Calculated properties

RhMnNi2Se8 (rhodium manganese nickel selenide) (C2/m), at 2 GPa / HSE06 (remark: not the ground state) / magnetization M: 0.25 μ_B/atom
CaSnO3 (R-3), +2.25% shear strain between [1-100] and [11-20] / rigid-ion Morse (force field) / energy relative to the unstrained structure: 1.447 meV per atom / shearing stress (τ): 1.543 GPa
Ta (Pm-3n) / PBEsol / average volume per atom: 18.1 Å³ per atom [experiment: Ta (P-421m): volume = 18.44 Å³/atom (295 K, diffraction)]
Co2Ge3Si (Aem2) / r2SCAN / average volume per atom: 13.6 Å³ per atom